{"compound": "InKCl2F2", "space_group": "Cmcm", "method": "r²SCAN", "mean atomic volume [A^3/atom]": 23.3}
{"compound": "Ru2ThB2", "space_group": "Fddd", "method": "r²SCAN", "logarithmic average phonon frequency ω_log in r2SCAN [meV]": 16.8, "electron–phonon coupling constant times mean square phonon energy [meV²]": 325}
{"compound": "YCl", "space_group": "P63/mmc", "method": "r²SCAN", "net magnetization [Bohr magnetons per atom]": 0.00}
{"compound": "VGa2LiN4", "space_group": "I-42m", "method": "PBEsol", "density [g/cc]": 4.75}
{"compound": "Tc7MoZr2Sc2", "space_group": "R3m", "method": "LDA", "dimensionless spin-fluctuation-mediated repulsion μₛ": 0.17}
{"compound": "ZnCa", "space_group": "Pm-3m", "method": "PBE", "enthalpy of formation [eV/atom]": -0.24}
{"compound": "Cd2SCl2", "space_group": "I-4m2", "method": "r²SCAN+D4", "enthalpy of formation [eV/atom]": -1.11}
{"compound": "NbSeCl", "space_group": "R3m", "method": "r²SCAN+rVV10", "enthalpy of formation [eV/atom]": -1.33}
{"compound": "Tl2Ca", "space_group": "P6_3/mmc", "system": "wavelength: 633, thickness: 10", "method": "r²SCAN, from the optical spectrum", "plasma frequency of the conduction electrons [eV]": 2.94}
{"compound": "WMo2Te6", "space_group": "Cm", "method": "HSE06+D3", "net magnetization [Bohr magnetons per atom]": 0.00}
{"compound": "TiSrN2", "space_group": "P4/nmm", "method": "r²SCAN", "computed electronic band gap [eV]": 1.18, "experimental value": "band gap 1.63 eV (polycrystal, optical absorption edge)"}
{"compound": "SiH", "space_group": "P2_1/m", "method": "r²SCAN+rVV10", "density [g/cc]": 1.70, "cohesive energy (E_coh) [eV/atom]": 3.53}